Computed values

Calculations on Li4NCl (R-3m) (-1% biaxial strain parallel to (0001)) with GLLB-SC yield a CBM effective mass of 0.49 m_0. With DFT (PBEsol), we obtain for ScInAl2O6 (R3) (+2% biaxial strain parallel to (11-20)) a min. optical phonon freq. at Γ (imag. as negative) of 167.6 1/cm. With DFT (r2SCAN), we obtain for monoclinic LiYO2 (P21/c) (-2.4% uniaxial strain along [010]) a calculated smallest valence-to-conduction band gap at the same k-point of 4.836 eV. Calculations on MnCoPt3Ni3 (P-4m2) (-2.25% (001) biaxial strain, out-of-plane dimension fixed) with DFT (PBEsol) yield a net magnetic moment μ of 0.01 μ_B/atom. With DFT (r2SCAN), we obtain for ordered MoSe1.5Te0.5 (P3m1) (uniaxial [11-20] strain of +2.4%, laterally clamped) a calculated band gap of 0.64 eV. Experiment gives MoSe1.5Te0.5 (alloy, P63/mmc) an optical gap of 1.42 eV (1 layer, photoluminescence peak). With DFT (PBE), we obtain for a 2D sheet of WS2 (isotropic in-plane strain of +1%) a strain-induced change in total energy of 2.502 meV/atom and an average in-plane stress (tensile positive) of 1.516 N/m. Calculations on In4Ga3BN8 (Pm) with DFT (PBE) yield a D_calc of 6.307 g/cm³, a mean NN distance of 1.918 Å, an a-axis lattice constant of 5.797 Å, a b lattice parameter of 3.337 Å, a unit cell dimension c of 10.77 Å and a cell angle beta (conventional cell) of 91.10 degrees. With DFT-LDA, we obtain for Mg4CdZnO6 (P2/m) an average volume per atom of 9.7 Å³/atom. With DFT (PBEsol), we obtain for SnAu (P6_3/mmc) an electronic DOS g(EF) of 0.421 states/eV per atom. Calculations on B19 TiPd (Pmma) (under uniaxial strain of +4.5% in the [010] direction) with revPBE yield a mean density of states in a window of roughly ±0.2 eV centred on EF of 1.426 states/eV per atom and a mean Fermi speed of 2.542 10⁵ m/s. With SevenNet-0 (machine-learned potential), we obtain for NbWCo4 (F-43m) a longitudinal sound velocity vl (polycrystalline) of 5.275 km/s, a polycrystalline shear wave velocity of 2.335 km/s and a Debye temperature derived from elastic moduli of 338.3 K. Calculations on ZrWSn2S4 (P-6m2) with LDA (VWN) yield a calculated band gap of 0.00 eV.